We ran HSE06+D3(BJ) on ordered ZnS0.5Te0.5 (P3m1) and found that its theoretical energy gap is 1.23 eV. Experiment gives ZnS0.5Te0.5 (alloy) a band gap of 2.36 eV.
We ran GGA-PBE on ZrSb2 (Fddd) (-0.75% biaxial strain in the (100) plane) and found that its d_max from Sb to its first coordination shell is 3.241 Å and its strain along the (100) plane normal is 0.584 %.
We ran PBE+U on Gd3IrNi (C2/m) and found that its maximum atom-resolved spin moment is 7.030 μ_B.
When AlGa3P4 (P-43m) is calculated with LDA (VWN), the conduction-band effective mass is 0.31 m_e.
When Fe3Pt3PdNi5 (Pm) (uniaxial [100] strain of +0.5%) is calculated with GGA-PBE, the theoretical energy gap is 0.00 eV.
We ran GGA-PBE on CsSnIBr2 (P4/mmm) (+2% uniaxial strain along [110]) and found that its theoretical lowest direct band-gap energy E_dir is 0.529 eV. When unstrained CsSnIBr2 (alloy, Pm-3m) is measured, the band gap is 1.65 eV (optical absorption onset).
We ran GGA-PBEsol on BaFe2PSb (I4mm) and found that its theoretical energy gap is 0.00 eV.
When Fe2Co5Ni (P4/mmm) (uniaxial [001] strain of +2%) is calculated with PET-OMat-S (machine-learned potential), the V/N is 11.1 Å3/atom.
When PtTl4 (Im-3m) is calculated with PET-OMat-S (machine-learned potential), the heat of formation is 0.10 eV atom⁻¹.
When WMoN2 (Pmm2) (+2% biaxial strain in the (010) plane) is calculated with SevenNet-0 (machine-learned potential), the V/N is 10.7 Å3/atom.
We ran GGA-PBE on Ru6Ge2Si (P-6) (at the lattice parameters of Pd6Ge2Si) and found that its total magnetic moment per atom is 0.00 μB/atom.
When GeSi2 (Cm) (+2% uniaxial strain along [010]) is calculated with HSE06@PBE, the theoretical energy gap is 0.84 eV.
We ran GGA-PBEsol on ordered SrHf0.5Zr0.5O3 (P4/mmm) (pressure: 2 GPa) and found that its V/N is 13.8 Å3/atom.
When SrMgTi2O6 (Fm-3m) is calculated with GGA-PBEsol (remark: doubtful), the directionally averaged hole effective mass (harmonic mean) is 1.246 m_e.
We ran GGA-PBEsol on SiIn (P63mc) and found that its DOS near EF (about ±0.2 eV) is 0.444 states/eV per atom, its average Fermi velocity is 8.236 10⁵ m/s and its total-energy difference E − E_I-4m2 is 119.1 meV/atom.
We ran SevenNet-l3i5 (machine-learned potential) on Pt2NiSi6 (Immm) and found that its heat of formation is -0.43 eV atom⁻¹.
We ran MACE-MPA-0 (machine-learned potential) on MgZnO2 (P3m1) (P3m1 order with 17% unlike pairs) and found that its heat of formation is -2.15 eV atom⁻¹.
We ran GGA-PBEsol on Zr2CoCu (Pm) and found that its DOS near EF (about ±0.2 eV) is 0.909 states/eV per atom, its average Fermi velocity is 2.293 10⁵ m/s, its arithmetic mean of the Voigt and Reuss shear moduli is 27.45 GPa, its polycrystalline Young's modulus (Hill) is 77.54 GPa, its VRH Poisson's ratio is 0.412 and its polycrystalline longitudinal sound velocity is 4.880 km s⁻¹.
When Co3Ga3Al4 (Im-3m) is calculated with GGA-PBE, the maximum atom-resolved spin moment is 0.000 μ_B.
We ran DFT-LDA on Hg3SeTe2 (P3m1) (uniaxial [0001] strain of -1.2%) and found that its V/N is 31.8 Å3/atom.
When InAlBN3 (P3m1) is calculated with GGA-PBEsol, the V/N is 10.5 Å3/atom.
When Na2CaNI (P4/mmm) (uniaxial [100] strain of -1.5%) is calculated with PBE0+D4, the theoretical energy gap is 1.65 eV.
We ran DFT-LDA on CsPbSnI5 (Fmmm) and found that its V/N is 37.0 Å3/atom.
We ran DFT-LDA on ordered HgTe0.75Se0.25 (P-43m) (uniaxial [110] strain of +1.6%) and found that its V/N is 32.4 Å3/atom.
We ran PW91 on AgGeF6 (P-1) (remark: doubtful: it includes the strain energy of another functional's geometry) and found that its heat of formation is -1.90 eV atom⁻¹.
When ordered Cd0.5Zn0.5Se (P3m1) (pressure: 4 GPa) is calculated with PBE0@PBE, the theoretical energy gap is 2.52 eV. As measured, Cd0.5Zn0.5Se (alloy, F-43m) at ambient pressure has a band gap of 2.1 eV (experimental value quoted from Adachi's 2009 compilation).
We ran GGA-PBE on a nanosheet of Sn2PtS3Se3 (remark: doubtful) and found that its conduction-band effective mass is 1.06 m_e.
When CuAu-ordered GaP0.5As0.5 (P-4m2) (uniaxial [001] strain of +1%) is calculated with GW (G0W0@PBE), the theoretical lowest direct band-gap energy E_dir is 1.613 eV. In experiments on GaP0.5As0.5 (alloy, F-43m), the smallest direct gap is 2.04 eV (polycrystal, 1e+17 carriers per cm³, 300 K, electroreflectance).
We ran r²SCAN on ordered Sn0.5Ge0.5C4 (R3m) (remark: doubtful: it includes the strain energy of another functional's geometry) and found that its heat of formation is 1.14 eV atom⁻¹.
When LaLuO3 (P3m1) is calculated with SevenNet-0+D3(BJ) (machine-learned potential), the V/N is 14.4 Å3/atom.
When AlGa2P2As (Imm2) is calculated with PET-OMAD-S (machine-learned potential), the V/N is 21.0 Å3/atom.
We ran vdW-DF-C09 on SrHfPt2 (Amm2) and found that its DOS near EF (about ±0.2 eV) is 0.497 states/eV per atom and its average Fermi velocity is 4.562 10⁵ m/s.